Na3IrO4 (space group Cmmm)
functional: HSE
calculated minimum direct band gap: 2.45 eV

AlH2Cl3 (space group Cmcm, #63)
functional: HSE
calculated minimum direct band gap: 5.76 eV
calculated E_g (with SOC): 5.73 eV

SrCo2(AsO4)2 (space group R-3)
functional: HSE
calculated minimum direct band gap: 4.17 eV

TiVCl6 (space group P-31m, #162)
functional: HSE
calculated minimum direct band gap: 1.49 eV

CsLiNpBr6 (space group P-31c, #163)
functional: r2SCAN+rVV10
calculated minimum direct band gap: 1.75 eV
calculated E_g (with SOC): 1.53 eV

C26H20B2Cl2N4O4 (space group P-1, #2)
functional: r2SCAN+rVV10
calculated minimum direct band gap: 1.29 eV

NaCa2ScTe4 (space group P2/m)
functional: HSE
calculated minimum direct band gap: 1.20 eV
calculated E_g (with SOC): 0.92 eV
calculated min. direct gap (incl. SOC): 0.92 eV

SrMgAsI (space group R-3m, #166)
functional: HSE
calculated minimum direct band gap: 2.97 eV
calculated E_g (with SOC): 2.29 eV
calculated min. direct gap (incl. SOC): 2.85 eV

Ni2As2O7 (space group P1)
functional: HSE
calculated minimum direct band gap: 4.35 eV

Cs2AgCuF6 (space group I4/mmm, #139)
functional: HSE
calculated minimum direct band gap: 1.82 eV

Ca8AuBi5 (space group I-4)
functional: HSE
calculated minimum direct band gap: 1.16 eV
calculated E_g (with SOC): 0.37 eV
calculated min. direct gap (incl. SOC): 0.62 eV

C6H6BBrO2 (space group P-1)
functional: r2SCAN+rVV10
calculated minimum direct band gap: 3.84 eV

Li2TlPuO6 (space group R3, #146)
functional: HSE
calculated minimum direct band gap: 2.42 eV

C4H8AgN3S (space group P21/m, #11)
functional: r2SCAN+rVV10
calculated minimum direct band gap: 3.85 eV

BaCo(SeO3)2 (space group Pnma, #62)
functional: HSE
calculated minimum direct band gap: 4.44 eV

Tb7CoI12 (space group R-3)
functional: HSE
remark: 4f levels left out
calculated minimum direct band gap: 0.65 eV
calculated E_g (with SOC): 0.60 eV
calculated min. direct gap (incl. SOC): 0.64 eV

CaPdP (space group Pmc21, #26)
functional: HSE
calculated minimum direct band gap: 0.50 eV
calculated E_g (with SOC): 0.41 eV
calculated min. direct gap (incl. SOC): 0.45 eV

ZnInCl3 (space group P1, #1)
functional: HSE
calculated minimum direct band gap: 3.98 eV
calculated E_g (with SOC): 3.89 eV

Sc2(SO3)3 (space group P63/m, #176)
functional: HSE
calculated minimum direct band gap: 5.23 eV
calculated E_g (with SOC): 5.11 eV

CrSn2V3(PO4)6 (space group P1, #1)
functional: r2SCAN+U
calculated minimum direct band gap: 0.38 eV
calculated E_g (with SOC): 0.36 eV

C9H9N5O3 (space group Cc, #9)
functional: HSE
calculated minimum direct band gap: 3.62 eV
calculated E_g (with SOC): 3.61 eV

C19H18O3 (space group P-1, #2)
functional: HSE
calculated minimum direct band gap: 4.06 eV
calculated E_g (with SOC): 4.03 eV

CsSeO3F (space group P21/c, #14)
functional: HSE
calculated minimum direct band gap: 5.81 eV
calculated E_g (with SOC): 5.81 eV

Rb2AgBiCl6 (space group I4/m, #87)
functional: HSE
calculated minimum direct band gap: 3.96 eV
calculated E_g (with SOC): 2.51 eV
calculated min. direct gap (incl. SOC): 2.85 eV

Cs3TcN3 (space group C2/m, #12)
functional: HSE
calculated minimum direct band gap: 2.02 eV
calculated E_g (with SOC): 1.76 eV

PbSeO4 (space group P21/c)
functional: HSE
calculated minimum direct band gap: 5.09 eV
calculated E_g (with SOC): 4.74 eV
calculated min. direct gap (incl. SOC): 4.81 eV
experimental value: band gap = 4.3 eV (powder, diffuse reflectance)

hexagonal Na3Bi (space group P63/mmc)
functional: GW (G₀W₀@HSE06)
calculated minimum direct band gap: 0.55 eV
Z factor at the valence band edge: 0.68
renormalisation factor Z at the conduction-band minimum: 0.71
experimental value: Na3Bi (monolayer (single triple layer), (001) oriented, P63/mmc): band gap = 0.44 eV (monolayer, film, 5 K, scanning tunnelling spectroscopy)

RbAgTiF6 (space group P312, #149)
functional: HSE
calculated minimum direct band gap: 4.66 eV
calculated E_g (with SOC): 4.54 eV
calculated min. direct gap (incl. SOC): 4.54 eV

CsGaBr3 (space group P21/c)
functional: HSE
calculated minimum direct band gap: 4.31 eV
calculated E_g (with SOC): 4.26 eV

CsKCuCl4 (space group P21/m, #11)
functional: HSE
calculated minimum direct band gap: 2.47 eV

Ba4(CN2)N2 (space group Pnma, #62)
functional: r²SCAN
calculated minimum direct band gap: 1.50 eV

ordered Ge0.5Si0.5O2 (space group P3121, #152)
functional: GW (G₀W₀@r2SCAN)
calculated minimum direct band gap: 8.29 eV
Z factor at the valence band edge: 0.81
renormalisation factor Z at the conduction-band minimum: 0.86
calculated E_g (with SOC): 8.19 eV
calculated min. direct gap (incl. SOC): 8.29 eV